First-principles data

Task: estimate the r²SCAN result for ordered Sn1.5Si0.5C (P3m1, #156) (under 0.5 GPa pressure).
Answer: lattice constant a 3.258 Å, lattice constant c 12.35 Å, density 5.970 g/cm³, mean distance to the nearest neighbour 2.125 Å and mean distance from the Sn site to its first shell of neighbours 2.423 Å

Experiment gives HgS (F-43m) an optical gap of 0.54 eV (film, absorption edge from transmission and reflection).
Q: What does GGA-PBEsol give for beta-HgS (F-43m) (on the lattice of CdS)?
A: The calculated band gap is 0.0 eV.

Task: estimate the LDA result for SrCaO2 (R-3m) (+2.4% uniaxial strain along [0001], other dimensions held) (remark: doubtful: the differences between the cells may be largely numerical noise or rounding).
Answer: hole mass (harmonic mean over directions) 0.818 m_e

Q: What does GGA-PBEsol give for ScGa3O6 (Cm, #8) (+2.4% (001) biaxial strain)?
A: The longest distance from Sc to its first shell of neighbours is 2.420 Å and the strain normal to the (001) plane is -1.912 %.